With HSE06, we obtain for anatase-type ZrO2 in I41/amd (-1% biaxial strain in the (110) plane) a computed minimum direct band gap of 5.750 eV. Experimentally, unstrained ZrO2 (monoclinic, P21/c) has a smallest direct gap of 5.3 eV (electron energy loss spectroscopy).
With PBEsol, we obtain for α-sodium vanadium trioxide in No. 15 (-0.5% equibiaxial strain in (100)) a computed minimum direct band gap of 3.217 eV. Experimentally, unstrained NaVO3 (C2/c) has a band gap of 3.1 eV (powder, 295 K, diffuse reflectance).